Formula  Symmetry  Functional  Volume [Å³/atom]  lab value
Sr<sub>2</sub>CuO<sub>2</sub>I<sub>2</sub>  #128  r2SCAN+U+rVV10  24  -
Bi2CdO4  P21/c  r2SCAN+rVV10  16  Bi2CdO4 (I41/amd): volume = 17.49 Å³/atom (293 K, diffraction)